First-principles data

Task: estimate the LAK result for SrCa5P4 (C2).
Answer: formation energy -1.25 eV atom⁻¹

Q: What does r²SCAN+U give for Co2AsO3(AsO4) (P1)?
A: The mean atomic volume is 12.3 Å³ per atom.
Measurements on Co2AsO3(AsO4) (P-1) find a volume of 11.81 Å³/atom (295 K, diffraction).

Q: What does r2SCAN meta-GGA give for Mn2Ir4AlGe (P4/mmm)?
A: The formation energy is -0.56 eV atom⁻¹.

Task: estimate the r²SCAN+U result for MnVO4 (Imma).
Answer: magnetization M 0.00 μB per atom

Task: estimate the HSE06 hybrid DFT result for RbVO3 (Pbcm).
Answer: calculated smallest direct gap 4.72 eV
In the lab, it shows a band gap of 3.1 eV (powder, 295 K, diffuse reflectance).

Task: estimate the r²SCAN+U+rVV10 result for NaVBr3 (R3c).
Answer: formation energy -1.38 eV atom⁻¹

Q: What does PBE+U give for Cs3MnO2(SeO3) (P-1)?
A: The mean atomic volume is 25.1 Å³ per atom.

Task: estimate the r2SCAN meta-GGA result for ScAl(BO3)2 (R-3).
Answer: mean atomic volume 8.9 Å³ per atom

Q: What does r²SCANh give for CaCdB2O5 (P21/c)?
A: The formation energy is -2.58 eV atom⁻¹.

Task: estimate the r2SCAN meta-GGA result for Ba3ZnMn2O6 (C2).
Answer: magnetization M 0.00 μB per atom

Task: estimate the r²SCAN+U result for CuFe4VO8 (C2/m).
Answer: density 5.21 g/cm^3, signed distance to the hull of all other phases (positive above) 69 meV/atom and density of states at the Fermi level 0.16 per eV per atom

Task: estimate the PBEsol+DMFT at 600 K with a fixed double counting result for BaMnCoP2 (P4/nmm) (double counting: fixed, kelvin: 600).
Answer: magnetic-ion character at the poorer band edge in DMFT, set to 0 if gapless or if a wide band determines the gap 0.0 %

Q: What does r²SCAN+rVV10 give for MgAuBr (P-3m1)?
A: The formation energy is -0.89 eV atom⁻¹.

Q: What does r2SCAN meta-GGA give for URh2As2 (P4/nmm)?
A: The calculated energy gap is 0.00 eV.

Q: What does DFT (PBE) give for KCaBi (P4/nmm)?
A: The density is 3.83 g/cm^3, the signed distance to the hull of all other phases (positive above) is -63 meV/atom and the cohesive energy is 2.48 eV atom⁻¹.

Task: estimate the r²SCAN+D4 result for PCl17 (R3).
Answer: formation energy -0.40 eV atom⁻¹

Task: estimate the r2SCAN meta-GGA result for Sr2MgMoO6 (I4/m).
Answer: density 5.29 g/cm^3, signed distance to the hull of all other phases (positive above) -45 meV/atom and cohesive energy 5.70 eV atom⁻¹

Task: estimate the r²SCAN+U+rVV10 result for CrF2 (P21/c).
Answer: density 4.11 g/cm^3 and signed distance to the hull of all other phases (positive above) 31 meV/atom
Experimentally, CrF2 (monoclinic, P21/c) has a density of 3.79 g/cm³.

Task: estimate the DFT (PBE) result for MgZrNi2Sb2 (P-4m2).
Answer: density 6.88 g/cm^3, signed distance to the hull of all other phases (positive above) -85 meV/atom and cohesive energy 4.38 eV atom⁻¹

Task: estimate the r²SCAN+rVV10 result for Li2GeC3I4 (P-3m1).
Answer: formation energy -0.61 eV atom⁻¹

Task: estimate the DFT (PBE) result for Gd3Si5 (P-62m).
Answer: shear elastic modulus 59 GPa and Young's modulus (Y) 137 GPa

Task: estimate the r²SCAN+U result for SrLaCoFeO6 (R-3).
Answer: mean atomic volume 11.4 Å³ per atom

Q: What does r2SCAN meta-GGA give for CsGdSiO4 (I-4)?
A: The formation energy is -3.03 eV atom⁻¹.

Task: estimate the DFT (PBE) result for LiCu3TiS4 (P-43m).
Answer: density 3.70 g/cm^3, signed distance to the hull of all other phases (positive above) -52 meV/atom and cohesive energy 4.15 eV atom⁻¹